{"compound": "rhombohedral CdMnO₃", "space_group": "R-3, #148", "method": "HSE06", "calculated least direct gap [eV]": 3.15}
{"compound": "MgMnP2O7", "space_group": "P21/c", "method": "HSE06", "calculated least direct gap [eV]": 5.68}
{"compound": "orthorhombic rubidium titanyl arsenate", "space_group": "Pna2₁, #33", "method": "HSE06", "calculated least direct gap [eV]": 4.84, "calculated band gap with spin-orbit coupling [eV]": 4.84}
{"compound": "orthorhombic K₃CoH₆", "space_group": "Pnma, #62", "method": "HSE06", "calculated least direct gap [eV]": 4.27, "calculated band gap with spin-orbit coupling [eV]": 4.23}
{"compound": "tetragonal Tl₅AtF₈", "space_group": "I-4, #82", "method": "HSE06", "calculated least direct gap [eV]": 3.65, "calculated band gap with spin-orbit coupling [eV]": 3.18, "calculated least direct gap with spin-orbit coupling [eV]": 3.30}
{"compound": "Rb3CaMg2F9", "space_group": "P-3m1", "method": "HSE06", "calculated least direct gap [eV]": 9.43, "calculated band gap with spin-orbit coupling [eV]": 9.34}
{"compound": "BiCuS2", "space_group": "Pnma", "method": "HSE06", "calculated least direct gap [eV]": 1.48, "calculated band gap with spin-orbit coupling [eV]": 1.06, "calculated least direct gap with spin-orbit coupling [eV]": 1.21, "experimental value": "band gap 1.65 eV, band gap 1.65 eV (approximate value)"}
{"compound": "triclinic BaMg₂(BO₃)₂", "space_group": "P-1, #2", "method": "HSE06", "calculated least direct gap [eV]": 5.75, "calculated band gap with spin-orbit coupling [eV]": 5.61}
{"compound": "monoclinic Sr₂CeTcO₆", "space_group": "P2₁/c, #14", "method": "HSE06", "calculated least direct gap [eV]": 2.63}
{"compound": "tetragonal KSrAsO₄·8H₂O", "space_group": "I4₁md, #109", "method": "r2SCAN", "calculated least direct gap [eV]": 5.12}
{"compound": "orthorhombic rubidium germanium bromide", "space_group": "Pna2₁, #33", "method": "HSE06", "calculated least direct gap [eV]": 2.52, "calculated band gap with spin-orbit coupling [eV]": 2.46, "experimental value": "RbGeBr3 (perovskite): band gap 2.74 eV"}
{"compound": "perovskite calcium manganite", "space_group": "Pnma, #62", "method": "HSE06", "calculated least direct gap [eV]": 2.55, "experimental value": "optical gap 1.55 eV (at room temperature, from the onset of optical conductivity)"}
{"compound": "Na3Fe5O9", "space_group": "C2/c", "method": "HSE06", "calculated least direct gap [eV]": 3.65}
{"compound": "monoclinic RbMgVI₆", "space_group": "C2, #5", "method": "HSE06", "calculated least direct gap [eV]": 1.95, "calculated band gap with spin-orbit coupling [eV]": 1.66}
{"compound": "triclinic RePCl₉", "space_group": "P-1, #2", "method": "HSE06", "calculated least direct gap [eV]": 2.78}
{"compound": "Ag8TeSe6", "space_group": "Pmn21", "method": "r2SCAN", "calculated least direct gap [eV]": 0.66, "calculated band gap with spin-orbit coupling [eV]": 0.00}